First-principles data

Formula & Symmetry & Case & observed & Theory & Remark & Result \\
\hline
K$_2$Bi$_2$O$_5$ & P1 & - & - & PBEsol & - & unit-cell parameter c 6.332 Å; K–neighbour distance averaged over the 6 closest atoms 2.852 Å \\
barium trisulfide & P$\bar{4}$2$_1$m & (001) plane strained biaxially by +0.5% & BaS3 (P-421m): band gap 2.51 eV (nanostructure, diffuse reflectance) & r2SCAN & - & computed energy gap 1.78 eV \\
IrPtNi$_2$Ge$_2$ & P4mm & - & - & r2SCAN & - & ρ$_{ph}$(300 K) in the ab plane 38.55 μΩ cm; c-axis electron-phonon resistivity at room temperature 30.76 μΩ cm; λ$_{ep}$ 0.328; average distance an electron travels between collisions at room temperature 4.814 nm \\
manganese aluminum & Pm$\bar{3}$m & (110) plane strained biaxially by -0.8% & unstrained MnAl (τ, P4/mmm): ordered moment 1.94 μB (for Mn) & rSCAN & - & DOS within ~0.2 eV of E$_F$ 0.461 states/eV per atom; mean Fermi velocity ⟨v$_F$⟩ 5.845 10⁵ m/s; electron spin polarization in an energy window around E$_F$ -48.97 %; max. atomic spin moment m$_s$ 3.474 Bohr magnetons \\
HgCu$_2$SiS$_2$Se$_2$ & Fmm2 & - & - & r2SCAN & - & volume 20.9 A^3/atom \\
Cd$_3$ZnSTe$_3$ & R3m & (11$\bar{2}$0) plane strained biaxially by -1.5% & - & Stillinger-Weber (force field) & - & volume 29.5 A^3/atom \\
MgCdZn$_4$Se$_2$Te$_4$ & C222 & shear strain of +1.2% between the [100] and [010] directions & - & PBEsol & without LO-TO splitting & ω$_{max}$(Γ) 287 cm^-1 \\
Bi$_6$WO$_{12}$ & R$\bar{3}$ & - & - & r²SCAN+D3(BJ) & - & volume 15.2 A^3/atom \\
Pb$_3$CGe$_2$ & I$\bar{4}$m2 & - & - & r²SCAN+rVV10+SOC & - & volume 26.6 A^3/atom \\
AlN & F-43m & -1% biaxial strain in the (001) plane & - & LDA & - & strain energy 1.874 meV atom⁻¹; average in-plane normal stress (+ tensile, − compressive) -3.001 GPa \\
MnFe$_2$In & Fm$\bar{3}$m & - & - & PET-OMat-S (machine-learned potential) & not the ground state & lowest zone-center optical phonon frequency (negative if imaginary) 191.6 cm^-1 \\
BaSrCuSb2 & Cmc21 & - & - & PBEsol & - & lowest zone-center optical phonon frequency (negative if imaginary) 43.33 cm^-1 \\
CaPtLi$_2$ & P4/mmm & lattice fixed to that of CaPtAu$_2$ & - & r2SCAN & - & DOS within ~0.2 eV of E$_F$ 0.326 states/eV per atom; isotropically averaged Drude plasma energy 4.770 eV; ab-plane unscreened plasma frequency 4.012 eV; Drude plasma energy ħω_p along the c axis 6.005 eV; direction-averaged resistivity scaling figure of merit (ρ$_{0λ}$) 15.44 10⁻¹⁶ Ω m²; in-plane ρλ product 22.47 10⁻¹⁶ Ω m² \\
LaIrSi & P4/nmm & - & - & SCAN & doubtful: it includes the strain energy of another functional's geometry & heat of formation -1.06 eV per atom \\
Ca2Au3Ga & Pmm2 & on the lattice of Ba2Au3Ga & - & PBEsol & - & average nearest-neighbor distance 2.869 Å; mean Ca-site bond distance (CN = 12) 3.452 Å \\
BaMn2PAs & I4mm & - & - & PBEsol & without LO-TO splitting & ω$_{max}$(Γ) 381 cm^-1 \\
ZrAuCu$_4$ & F$\bar{4}$3m & - & - & mBEEF & - & volume 13.6 A^3/atom \\
SrAuZn & Imma & - & - & MS-B86bl & doubtful: it includes the strain energy of another functional's geometry & heat of formation -0.42 eV per atom \\
Co$_2$SbAsS$_2$ & P2$_1$ & +1% [001] uniaxial strain & - & HSE06 & - & computed energy gap 1.48 eV \\
zirconia & P4$_2$/nmc & - & ZrO2 (phase not stated): formation enthalpy -1101.3 kJ/mol, or -3.8047 eV/atom (298 K) & r²SCAN+rVV10 & doubtful: it includes the strain energy of another functional's geometry & heat of formation -3.84 eV per atom \\
PbGe8Si3 & P3m1 & at 1 GPa & - & r2SCAN & - & lattice parameter along the a axis 4.003 Å; unit-cell parameter c 19.92 Å; density 5.242 g/cm³; average nearest-neighbor distance 2.434 Å; distance from germanium to the closest atom in its first coordination shell 2.387 Å; maximum distance from Ge to its first-shell neighbors 2.698 Å \\
CuAgCdSnS$_2$Te$_2$ & C2 & - & - & HSE06 & - & computed minimum direct band gap 0.578 eV; hole eff. mass (directional harmonic avg.) 0.246 m₀ \\
Al$_4$PAsSb$_2$ & I$\bar{4}$ & - & - & LDA & - & hole eff. mass (directional harmonic avg.) 0.274 m₀ \\
Mg$_2$Zn$_2$STe$_3$ & Pmm2 & - & - & PBEsol & - & hole eff. mass (directional harmonic avg.) 0.476 m₀; Hill shear modulus 17.58 GPa; isotropic Young's modulus in the Voigt–Reuss–Hill (VRH) scheme 46.84 GPa; polycrystalline Poisson's ratio ν (Hill average) 0.332; polycrystalline longitudinal sound velocity 3.978 km/s \\